Simulation summary

[r²SCAN] Ag2RhO2(AsO4) [P-1]: maximum local magnetic moment = 0.66 μ_B, μ_0M_s = 0.00 T, min(E_non-FM) − EFM = -12 meV per magnetic atom
[r2SCAN+U] Li3Ti3Cl14 [P1, triclinic]: V/N = 25.3 Å³ per atom
[PBEsol+DMFT at 600 K] RbNiWCl6 [Pmma, orthorhombic], double counting: following, kelvin: 600: magnetic-ion share of the DMFT DOS at the gap edge where that share is smaller (0 if gapless or if a wide band sets the gap) = 0.0 %
[HSE06] Li3CaF5 [Cmcm]: calculated smallest valence-to-conduction band separation at the same k-point = 9.45 eV
[r²SCAN] Fe5O8 [C2/m]: E(lowest collinear) − E(noncollinear) = 0.0 meV per magnetic atom, stabilisation energy of non-collinear magnetic order at fixed crystal structure = 0.0 meV per magnetic atom, energy gain of noncoplanar order over the lowest coplanar or collinear state = 0.0 meV per magnetic atom, energy lowering from the trial's own spin structure to the most stable one found, whether collinear or non-collinear = 0.0 meV per magnetic atom, net magnetic moment per magnetic atom with unconstrained spin directions = 0.80 μ_B, magnetisation with non-collinear order allowed = 0.34 T
[r²SCAN] LiEuAs [P63/mmc]: V/N = 22.2 Å³ per atom
[HSE06] CuTe2Cl [Pcca, orthorhombic]: calculated E_gap = 1.33 eV [experimental value: CuTe2Cl (P21/c): optical gap 1.2 eV (single crystal, 298 K, spectral reflectance)]
[r2SCAN+U] MnWCl5 [C222_1, orthorhombic]: calculated E_gap = 3.56 eV
[r2SCAN+rVV10] Rb2TeS2 [Pmmn]: enthalpy of formation = -0.98 eV atom⁻¹
[r2SCAN+U] Ti9O11 [P1]: total magnetic moment per atom = 0.10 μB/atom
[rev-vdW-DF2] YGe2SbSe6 [R3, rhombohedral]: density ρ = 5.06 g/cc, signed distance to the hull of all other phases (positive above) = 27 meV/atom
[mBJ] ordered CsSn0.5Ge0.5I3 [Fm-3m, cubic]: calculated offset of the smallest direct gap above Eg from the modified Becke–Johnson (mBJ) potential = 0.00 eV
[r²SCAN] Mo3Re2C4 [R3m, rhombohedral]: density ρ = 12.14 g/cc, cohesive energy = 7.01 eV atom⁻¹, DOS at EF = 0.365 per eV per atom
[r2SCAN+U+rVV10] CaMn4O8 [P-1, triclinic]: enthalpy of formation = -2.15 eV atom⁻¹
[r²SCAN] CaPr2O4 [Pbam]: enthalpy of formation = -3.41 eV atom⁻¹
[an optimally tuned hybrid with spin-orbit coupling] Ba2BiTaO6 [I4/m]: calculated E_gap = 3.41 eV [experimental value: Ba2BiTaO6 (R-3): band gap 3.2 eV (film, 40 nm, optical absorption)]
[r²SCAN] CsLi2Sn2Ge2 [R-3m, rhombohedral]: density ρ = 4.67 g/cc, signed distance to the hull of all other phases (positive above) = 83 meV/atom, cohesive energy = 2.81 eV atom⁻¹, DOS at EF = 0.18 per eV per atom
[HSE06] CsHSO4·H2O [P1, triclinic]: calculated E_gap = 7.23 eV
[a study of an altermagnet's splitting in HSE06 (with r2SCAN+rVV10's k-mesh correction)] KOsO2F2 [C222_1, orthorhombic]: HSE06 mean altermagnetic band splitting = 0.185 eV
[r²SCAN] CsLuMo2O8 [P-3m1, trigonal]: r2SCAN electronic dielectric constant = 2.74
[r²SCAN] KZn4As3 [P4/mmm, tetragonal]: calculated smallest valence-to-conduction band separation at the same k-point = 0.38 eV
[HSE06] Bi2MgPtO6 [P2_1/c, monoclinic]: calculated smallest valence-to-conduction band separation at the same k-point = 2.90 eV
[HSE06] PtSnS [Pca2_1, orthorhombic]: calculated smallest valence-to-conduction band separation at the same k-point = 1.22 eV
[r2SCAN+rVV10] Cu2O3 [R-3c]: V/N = 9.3 Å³ per atom
[r²SCAN] Tc3N2 [R-3m, rhombohedral]: V/N = 10.5 Å³ per atom
[r²SCAN] La2CoAgSb4 [P4/nmm, tetragonal]: V/N = 25.8 Å³ per atom
[r²SCAN] Ba5GaBi2 [I4/mcm]: density ρ = 5.66 g/cc, signed distance to the hull of all other phases (positive above) = 30 meV/atom, cohesive energy = 3.06 eV atom⁻¹, DOS at EF = 0.11 per eV per atom
[r2SCAN+rVV10] ordered CsBa0.5Ca0.5Cl3 [Fm-3m, cubic]: V/N = 35.9 Å³ per atom
[r²SCAN] VCoGa8 [Imma, orthorhombic]: V/N = 17.5 Å³ per atom
[r2SCAN+D4] GaSe3S3Br3 [P-1]: total magnetic moment per atom = 0.00 μB/atom
[r2SCAN+U] ZnNiO2 [R-3m]: bulk elastic modulus = 202 GPa
[r2SCAN+U fit to orders, Monte Carlo] V2O3 [Cmc2_1, orthorhombic], transition: Curie: Curie temperature from energy mapping = 210 K